DFT results

formula & symmetry & theory & remark & volume [Å^3/atom] & experiment \\
\hline
V$_{5}$Mo$_{4}$Rh intermetallic & P4/mmm & PET-OMAD-S (machine-learned potential) & - & 14 & - \\
LiBS2 & I-42d & DFT-HSE06 & - & 15 & - \\
Mn3Sn2 & R-3m & DFT-r2SCAN & not the ground state; doubtful & 19 & - \\
Fe$_{4}$Ni$_{5}$ intermetallic & Immm & DFT-PBEsol & - & 11 & - \\
TaMoS4 & Amm2 & r2SCAN+D3(BJ) & - & 19 & - \\
strontium lead selenide SrPb$_{2}$Se$_{3}$ & Immm & PET-MAD-S 1.6 (machine-learned potential) & - & 30 & - \\
Ba$_{4}$Mg$_{4}$As$_{3}$PO$_{2}$ & Amm2 & DFT-PBEsol & - & 23 & - \\
ZrPtPd2 & Cmcm & DFT-PBEsol & - & 16 & - \\
Ba6Sr8Ca & R-3 & PET-OMAD-S (machine-learned potential) & - & 55 & - \\
Mg$_{6}$STe$_{4}$Se & C2 & DFT-HSE06 & - & 24 & - \\
yttrium tantalum carbide Y$_{2}$Ta$_{2}$C$_{3}$ & C2/m & DFT-PBEsol & - & 15 & - \\
LiAgAlGaS$_{4}$ & I$\bar{4}$ & DFT-r2SCAN & - & 21 & - \\
LaPt$_{4}$CuAlGa & P2/m & PET-OMat-S (machine-learned potential) & - & 18 & - \\
Na3Cu3P2S8 & P1 & DFT-PBEsol & - & 20 & - \\
Lu$_{3}$Au$_{5}$ intermetallic & P$\bar{6}$2m & PET-OMAD-S (machine-learned potential) & - & 21 & - \\
Ti2Co7 & Fmmm & DFT-r2SCAN & doubtful & 12 & - \\
Zr2CoGe & Pmc21 & PET-OMat-S (machine-learned potential) & - & 18 & - \\
SnSTe & Pmc2$_{1}$ & rev-vdW-DF2 & - & 28 & - \\
Co$_{2}$Te$_{2}$ClBr & Pmm2 & DFT (LDA) & - & 21 & - \\
ZrTiNi2Si2 & Amm2 & DFT-PBEsol & - & 14 & - \\
Ru2Rh & P-3m1 & CHGNet 0.3.0 (machine-learned potential) & - & 14 & - \\
Rh$_{5}$Sn intermetallic & C2/m & DFT-PBEsol & - & 15 & - \\
YSiGeTaO$_{8}$ & I$\bar{4}$m2 & MACE-MPA-0 (machine-learned potential) & - & 12 & - \\
CdI2-type SnSe$_{2}$ & - & rev-vdW-DF2 & - & 26 & volume = 25.73 Å³/atom (diffraction) \\